KInSb4 (potassium indium antimonide) (No. 43); r²SCAN+rVV10; net moment: 0.0 μB per atom
CaPbCu2SnTe4 (P1), (011) surface; r²SCAN+rVV10; surface energy: 0.4 J/m²
MgSi7C7 (No. 156), (0001) facet; DFT (r2SCAN) (remark: may be polar); surface energy: 1.9 J/m²
AgZnSbTe4 (No. 82); DFT (r2SCAN); shear modulus: 12 GPa; Young's modulus: 31 GPa
Fe2SnS4 (P-42m); DFT (r2SCAN); energy of formation: -0.5 eV per atom
Sc3Hf4N8 (scandium hafnium nitride) (No. 12); DFT (r2SCAN); phonon-limited resistivity at 300 K along the best direction in r2SCAN: 21.00 μΩ cm
K6InO3 (potassium indium oxide) (No. 12); r²SCAN+rVV10; volume: 36 Å³ per atom
Bi13As2 (bismuth arsenide) (No. 164); r²SCAN, intrinsic part, bands filled at 300 K; spin Hall conductivity in r2SCAN with the spin along its own flow: 214 ħ/e S/cm; spin Hall conductivity in r2SCAN: 891 ħ/e S/cm
LiZnPSe4 (No. 82), (1 0 0) facet; r²SCAN+rVV10; ionization potential: 6.0 eV
LaB2C2 (No. 127); DFT (r2SCAN); volume: 12 Å³ per atom [lab value: volume 11.55 Å³/atom (diffraction)]
KBeCl2F (Pnma); DFT (r2SCAN); calculated band gap: 6.1 eV
NaPt2Si2 (sodium platinum silicide) (No. 139); DFT (LDA); energy of formation: -0.6 eV per atom
CoNiSi (C2/m), (11-2) surface; DFT (r2SCAN); surface energy: 2.0 J/m²
Sr11GaBi6Sb3 (strontium gallium bismuth antimonide) (No. 45); r²SCAN+rVV10; net moment: 0.0 μB per atom
WBSe3 (No. 164); DD-r²SCANH with spin-orbit coupling; excess of the least direct gap over the band gap by DD-r2SCANH: 0.23 eV
K2Cu3Se3 (potassium copper selenide) (No. 63); r²SCAN+rVV10; volume: 26 Å³ per atom
B2 IrAl (No. 221), wavelength: 633, thickness: 10; r²SCAN, from the optical spectrum; plasma energy of the free electrons: 4.36 eV
BaMgCdAs2 (barium magnesium cadmium arsenide) (No. 67), carriers: both; HSE06 with spin-orbit coupling where it matters, over all directions; mean electron mass: 0.34 electron masses
MnOs8Cu intermetallic (No. 164); DFT (r2SCAN); volume: 14 Å³ per atom
GaMoO3 (gallium molybdenum oxide) (No. 194); r²SCAN+U; largest atomic moment: 1.83 μB; magnetisation: 0.00 T; lead of parallel spins over the best other order: -26 meV per magnetic atom
Li3MoO4 (lithium molybdenum oxide) (No. 7); r²SCAN+U; calculated band gap: 1.3 eV
ZnNi9O10 (P-1); hybrid DFT (HSE06); free path beyond which half of the heat is carried at 300 K by the Boltzmann equation in HSE06: 84.7 nm; share of the heat-carrying phonons' scattering that is by four-phonon collisions at 300 K by the Boltzmann equation in HSE06: 6.1 %
Zn2GaO2N (No. 186), (21-30) facet; DFT (r2SCAN); surface energy: 1.5 J/m²
PdPb2Bi2 (P4/nmm); DFT (PBEsol); logarithmic mean energy of the phonons that couple: 5.5 meV; London penetration depth without defects: 43 nm; coherence length without defects: 170 nm; spread of the superconducting gap over the Fermi surface: 28 %; product of λ and the phonons' mean square energy: 44 meV²